First-principles data

HISS run on C3 N3 Nb1 Ti5 [#156] finished: calculated Eg = 0.0 eV
hybrid DFT (HSE06) run on Ag2TiSe3 [Imm2] finished: calculated Eg = 1.6 eV
hybrid DFT (HSE06) run on Ba4 Cu1 Zn1 [#123], on the lattice of Ba4AgZn finished: calculated Eg = 0.0 eV
hybrid DFT (HSE06) run on MgZnSSe [R3m], +3% biaxial strain in the (10-10) plane finished: calculated Eg = 2.4 eV
DFT (r2SCAN) run on Hf1 Mg3 O8 Zn3 [#12] finished: calculated Eg = 2.7 eV
M11 run on Mg3CdTe4 [P-43m], at 1 GPa finished: calculated Eg = 7.1 eV; vs experiment: Mg3CdTe4 (alloy, F-43m): band gap = 2.8 eV (film)
B1WC run on As1 F1 Mg1 O4 Sr1 [#15], on the lattice of CaMgAsO4F finished: calculated Eg = 6.2 eV
PBEsol+SOC run on K1 Se2 Sm1 [#166], at 1.5 GPa finished: calculated Eg = 0.0 eV
hybrid DFT (HSE06) run on Al3 Mo2 Ni1 [#166] finished: calculated Eg = 0.0 eV
r2SCAN+rVV10 run on Au6 Ga1 Hf3 Zn2 [#71], on the lattice of Hf3Rh6Zn2Ga finished: calculated Eg = 0.0 eV
DD-RSH-CAM run on thortveitite-type In₂Ge₂O₇ [#12] finished: calculated Eg = 5.6 eV; vs experiment: band gap = 4.43 eV
DFT (r2SCAN) run on Mg2 O4 Si1 [#122] finished: calculated Eg = 5.3 eV; vs experiment: Mg2 O4 Si1 (forsterite, Pnma): band gap = 8.8 eV